1. B2 Co1 Mn1 [Pmn2$_1$]: DFT-PBE formation energy per atom -0.42 eV atom⁻¹
2. Bi1 Sb1 Te3 [Immm]: PET-OMAD-S (machine-learned potential) formation energy per atom -0.07 eV atom⁻¹
3. K1 Li1 N2 Zr1 [P-4m2]: PET-OMat-S (machine-learned potential) formation energy per atom -0.92 eV atom⁻¹
4. ordered Ca$_{0.5}$Sr$_{0.5}$SnO$_3$ [Fm-3m]: DFT-PBE formation energy per atom -2.11 eV atom⁻¹
5. Ba2 O6 Pb1 Ti1 [P4/mmm]: DFT-PBE (remark: doubtful: it includes the strain energy of another functional's geometry) formation energy per atom -2.36 eV atom⁻¹
6. CrS2BiO8 [Aem2]: PBE+U formation energy per atom -1.59 eV atom⁻¹
7. ordered SnS$_{0.5}$Se$_{0.5}$ [Pmm2]: optB88-vdW (remark: doubtful: it includes the strain energy of another functional's geometry) formation energy per atom -0.53 eV atom⁻¹
8. Ag1 Al1 Au5 Sn1 [R3m]: RPBE formation energy per atom -0.08 eV atom⁻¹
9. In2 Ni1 Sn1 [Fm-3m]: PET-OMat-S (machine-learned potential) formation energy per atom 0.30 eV atom⁻¹
10. Mo1 S2 Se2 Ti1 [P3m1]: rev-vdW-DF2 formation energy per atom -0.95 eV atom⁻¹
11. C1 Ta1 [P6$_3$mc]: DFT-PBE (remark: doubtful: it includes the strain energy of another functional's geometry) formation energy per atom -0.10 eV atom⁻¹; vs experimental value: C1 Ta1 (Fm-3m): formation enthalpy -144.1 kJ/mol, or -0.7467 eV/atom (compiled thermochemical value)
12. N5 Nb1 Ti4 [R-3m]: PET-OMat-S (machine-learned potential) formation energy per atom -1.61 eV atom⁻¹
13. ordered SrZr$_{0.5}$Hf$_{0.5}$O$_3$ [P4mm]: RPBE (remark: doubtful: it includes the strain energy of another functional's geometry) formation energy per atom -3.10 eV atom⁻¹
14. Br1 Cl2 Li3 [P-6m2]: MS2 formation energy per atom -1.80 eV atom⁻¹
15. K1 Te2 V1 [R3m]: SevenNet-0 (machine-learned potential) formation energy per atom -0.66 eV atom⁻¹
16. ordered Sc$_{0.25}$In$_{0.25}$Al$_{0.5}$N [Imma], Imma ordering, 46% unlike pairs: rev-vdW-DF2 (remark: doubtful: it includes the strain energy of another functional's geometry) formation energy per atom -1.11 eV atom⁻¹
17. Al2 C3 Zr5 [R-3m]: SevenNet-l3i5 (machine-learned potential) formation energy per atom -0.73 eV atom⁻¹
18. Ba2 Nb1 O6 P1 [P4/mmm]: BLYP (remark: doubtful: it includes the strain energy of another functional's geometry) formation energy per atom -2.52 eV atom⁻¹
19. I1 Tl1 [Cmcm]: rev-vdW-DF2 formation energy per atom -0.86 eV atom⁻¹; vs experimental value: formation enthalpy -29.7 kcal/mol (298 K)
20. BeSc2P2Se [P-6m2]: DFT-PBE formation energy per atom -0.91 eV atom⁻¹
21. ordered In$_{0.2}$Ga$_{0.8}$Sb [R3m]: DFT-PBE formation energy per atom -0.14 eV atom⁻¹
22. B4 In1 Ta1 [Pmmm]: MACE-MPA-0 (machine-learned potential) formation energy per atom 0.13 eV atom⁻¹
23. Hf1 N2 W1 [Ama2]: PET-MAD-S 1.6 (machine-learned potential) formation energy per atom -1.10 eV atom⁻¹
24. Hf2 Nb1 O8 W1 [Pm]: DFT-PBEsol formation energy per atom -2.84 eV atom⁻¹